When unstrained InSe (P-6m2) is measured, the highest zone-centre phonon is 226 cm⁻¹ (Raman scattering). Calculations on ε-InSe (P-6m2) (+2.4% uniaxial strain along [0001], other dimensions held) with LDA (remark: without LO-TO splitting) yield a maximum zone-center phonon frequency (no LO-TO splitting) of 230 cm^-1.
With r2SCAN, we obtain for PtMo (#187) (remark: without LO-TO splitting) a maximum zone-center phonon frequency (no LO-TO splitting) of 212 cm^-1.
With PBEsol, we obtain for Hf3Ru2Cu (P4/mmm) (remark: without LO-TO splitting) a maximum zone-center phonon frequency (no LO-TO splitting) of 204 cm^-1.
Calculations on Cd2MgS2Te (P3m1) with PET-OMAD-S (machine-learned potential) (remark: without LO-TO splitting) yield a maximum zone-center phonon frequency (no LO-TO splitting) of 297 cm^-1.
With PET-OMat-S (machine-learned potential), we obtain for Ga2ZnSe2 (#166) (remark: without LO-TO splitting) a maximum zone-center phonon frequency (no LO-TO splitting) of 292 cm^-1.
Calculations on SnLiRbCl6 (#149) with PBEsol (remark: without LO-TO splitting) yield a maximum zone-center phonon frequency (no LO-TO splitting) of 317 cm^-1.
With PBEsol, we obtain for Bi2BeK2Cs2 (#166) (remark: without LO-TO splitting) a maximum zone-center phonon frequency (no LO-TO splitting) of 658 cm^-1.
With r2SCAN, we obtain for SiGe7 (#121) (remark: without LO-TO splitting) a maximum zone-center phonon frequency (no LO-TO splitting) of 389 cm^-1.
With HSE06, we obtain for CdAu2SiS3Te (#8) (remark: without LO-TO splitting) a maximum zone-center phonon frequency (no LO-TO splitting) of 493 cm^-1.
Calculations on CoAu2Ba2O2Se2 (#139) with PBEsol (remark: without LO-TO splitting) yield a maximum zone-center phonon frequency (no LO-TO splitting) of 387 cm^-1.
Calculations on Zr2Si (I4/mcm) with PET-OMat-S (machine-learned potential) (remark: without LO-TO splitting) yield a maximum zone-center phonon frequency (no LO-TO splitting) of 329 cm^-1.
With PBEsol, we obtain for Sc3Ru2Ir (P4/mmm) (remark: without LO-TO splitting) a maximum zone-center phonon frequency (no LO-TO splitting) of 307 cm^-1.
With PET-OMAD-S (machine-learned potential), we obtain for SnSc2N (#71) (remark: doubtful: it relaxed to a cell whose proportions differ from the given one's by over 8%; without LO-TO splitting) a maximum zone-center phonon frequency (no LO-TO splitting) of 512 cm^-1.
With HSEsol, we obtain for W2BiCuO8 (#1) (remark: without LO-TO splitting) a maximum zone-center phonon frequency (no LO-TO splitting) of 936 cm^-1.
Calculations on AlCo3V2 (#123) with PBEsol (remark: without LO-TO splitting) yield a maximum zone-center phonon frequency (no LO-TO splitting) of 353 cm^-1.
Calculations on CrY2N (#166) (-1.5% (0001) biaxial strain) with PBEsol (remark: without LO-TO splitting) yield a maximum zone-center phonon frequency (no LO-TO splitting) of 388 cm^-1.